[DFT-r2SCAN] Ag [Fm-3m]: DOS within ~0.2 eV of EF = 0.258 states/eV per atom, mean Fermi velocity ⟨vF⟩ = 14.71 10⁵ m/s, Hill-averaged shear modulus GH = 29.91 GPa, polycrystalline Young's modulus (Hill) = 81.89 GPa, C11 = 125.4 GPa, C12 = 93.65 GPa; vs experiment: shear modulus 27 GPa, Young's modulus 80 GPa (bulk), C11 124 GPa (single crystal, 300 K), C12 93.4 GPa (single crystal, 293 K)
[DFT (LDA)] PZT 50/50 [P4/mmm, #123], at a pressure of 6 GPa (remark: doubtful): electron effective mass m* = 0.67 mₑ
[DFT (LDA)] Sn2GeSi [P3m1]: DOS within ~0.2 eV of EF = 0.262 states/eV per atom
[PET-OMat-S (machine-learned potential)] gadolinium vanadate [I4₁/amd, #141], ε_biax = +1% in the (110) plane: strain-induced change in total energy = 1.441 meV/atom, average in-plane stress (tensile positive) = 1.623 GPa
[DFT-PBEsol] TlBiMo2O6 [Pmm2]: E_form = -1.6 eV/atom
[DFT (LDA)] ScB2N3 [R-3c] (remark: doubtful: it includes the strain energy of another functional's geometry): E_form = -1.3 eV/atom
[DFT-r2SCAN] Mo2As2O [R-3m], -1.5% uniaxial strain along [0001]: mean transverse normal strain = 0.081 %
[DFT-r2SCAN] AlNbO₈Si₂ [I4̄m2, #119]: electron effective mass m* = 1.62 mₑ
[DFT-r2SCAN] Al₁₂NbTaTi₂ [Pmmm, #47], +2% [100] uniaxial strain: DOS within ~0.4 eV of EF = 0.295 states/eV per atom, strain-induced change in total energy = 3.870 meV/atom, uniaxial stress (tension positive) = 3.923 GPa
[DFT-r2SCAN] elpasolite K2LiScF6 [Fm-3m], at 6 GPa (remark: doubtful): hole effective mass (harmonic mean over directions) = 2.754 mₑ
[rev-vdW-DF2] Ag5FBr4 [I4/mmm] (remark: doubtful: it includes the strain energy of another functional's geometry): E_form = -0.5 eV/atom
[DFT-PBE] O₈Ti₃V [Cm, #8], ε_biax = -1% in the (001) plane: maximum site-projected spin moment = 0.742 μB, strain-induced change in total energy = 2.886 meV/atom, average in-plane stress (tensile positive) = 0.800 GPa